Calculated properties

Task: estimate the PET-OMat-S (machine-learned potential) result for Mg₂STe (#115) (remark: without LO-TO splitting).
Answer: highest optical phonon frequency at Γ 292 cm^-1

Q: What does r²SCAN give for FeSi2 (P4/mmm) (remark: without LO-TO splitting)?
A: The highest optical phonon frequency at Γ is 562 cm^-1.

Q: What does EAM (force field) give for CoPtNi₂ (#166) (remark: without LO-TO splitting)?
A: The highest optical phonon frequency at Γ is 298 cm^-1.

When unstrained AlAs (zinc blende, F-43m) is measured, the highest zone-centre phonon is 363 cm⁻¹ (Raman).
Task: estimate the GGA-PBEsol result for zinc-blende AlAs (F-43m) (+0.5% biaxial strain in the (001) plane) (remark: without LO-TO splitting).
Answer: highest optical phonon frequency at Γ 351 cm^-1